First-principles data

## Mn3PtN (R-3m)
DFT-PBEsol results
V/N: 11.0 Å³/atom
observed: Mn3PtN (Pm-3m): volume = 12.53 Å³/atom (diffraction)

## Mn2Ni2N (Cmmm), at 12 GPa
MACE-MPA-0 (machine-learned potential) results
V/N: 10.2 Å³/atom

## Ta2NbN3 (P3m1)
DFT-r2SCAN results
V/N: 13.0 Å³/atom

## Ga2AlP3 (Cm)
DFT-PBE results
V/N: 20.9 Å³/atom

## CdHgSSe (P3m1)
vdW-DF results
V/N: 29.1 Å³/atom

## YScO3 (R-3c), under an applied pressure of 4.5 GPa
DFT-r2SCAN results
V/N: 12.2 Å³/atom

## Na6GeS (P-6m2), under an applied pressure of 2 GPa
DFT-PBEsol results
V/N: 23.2 Å³/atom

## L12 Pt3Zn (Pm-3m)
DFT-r2SCAN results
V/N: 14.8 Å³/atom
observed: volume = 14.75 Å³/atom (diffraction)

## fluorite ZrO2, under an applied pressure of 3 GPa
DFT-PBE results
V/N: 11.1 Å³/atom
observed: ZrO2 (Fm-3m) at ambient pressure: volume = 11.34 Å³/atom (diffraction)

## MnP-type PtSi, under an applied pressure of 12 GPa
DFT-PBEsol results
V/N: 14.1 Å³/atom
observed: PtSi (Pnma) at ambient pressure: volume = 14.95 Å³/atom (diffraction)

## SnClF (P63/mmc)
DFT-PBEsol results
V/N: 31.1 Å³/atom
observed: SnClF (Pnma): volume = 22.59 Å³/atom (diffraction)

## WMo3Se8 (P-6m2)
GFN1-xTB (tight binding) results
remark: doubtful: it relaxed to a cell whose proportions differ from the given one's by over 8%
V/N: 19.7 Å³/atom

## CuGeAl2S5 (P3m1)
DFT (LDA) results
V/N: 16.8 Å³/atom

## GaSbP2 (P-4m2)
DFT-PBE results
V/N: 25.6 Å³/atom

## LaMn2Ag3 (P6/mmm)
DFT-PBEsol results
V/N: 19.2 Å³/atom

## Sr2BiTaO6 (Pmm2), at 4 GPa
PET-OMAD-S+D3(BJ) (machine-learned potential) results
V/N: 15.2 Å³/atom

## α-Hg2MoO4 (C2/c), under uniaxial strain of +1.6% in the [001] direction
r2SCAN+rVV10 results
V/N: 16.2 Å³/atom

## Ta2VC3 (I4/mmm), biaxial ε_∥ = +1.5%, (001) plane
DFT (LDA) results
V/N: 10.4 Å³/atom

## Ba2CuS3 (P-6)
SevenNet-0 (machine-learned potential) results
V/N: 35.6 Å³/atom

## MgSnO3 (R32), under uniaxial strain of +2.4% in the [11-20] direction
PET-OMat-S (machine-learned potential) results
V/N: 11.8 Å³/atom

## NiS (Cmc21)
DFT (LDA) results
V/N: 15.0 Å³/atom
observed: NiS (R3m): volume = 13.96 Å³/atom (diffraction)

## ZrSnS2Se2 (P3m1), under uniaxial strain of +1% in the [1-100] direction
PBE+D3(BJ) results
V/N: 23.7 Å³/atom

## Ge3Si2 (R3m), -1.5% biaxial strain in the (100) plane
SevenNet-l3i5 (machine-learned potential) results
V/N: 21.9 Å³/atom

## PbCdSe2 (P3m1)
DFT (LDA) results
V/N: 31.7 Å³/atom

## EuMnGaAl2 (Pnma)
PBE+U results
V/N: 19.8 Å³/atom

## Sr2ZrPbO6 (P4/mmm)
DFT-PBE results
V/N: 15.0 Å³/atom

## KTaS3 (R3m), under an applied pressure of 2 GPa
DFT-PBEsol results
V/N: 21.9 Å³/atom

## NiCu2Al3 (Fmm2)
SevenNet-l3i5 (machine-learned potential) results
remark: doubtful: it relaxed to a cell whose proportions differ from the given one's by over 8%
V/N: 13.8 Å³/atom

## Mg3Cd2O5 (I4/mmm), biaxial ε_∥ = +2.4%, (100) plane
vdW-DF-cx results
V/N: 11.8 Å³/atom

## MgZnO2 (P3m1), biaxial ε_∥ = -2%, (10-10) plane
DFT-PBE results
V/N: 12.0 Å³/atom

## Sn2PbSi5 (Pm)
GFN1-xTB (tight binding) results
V/N: 26.5 Å³/atom

## KLiTaNbO6 (R3)
DFT-PBEsol results
V/N: 12.6 Å³/atom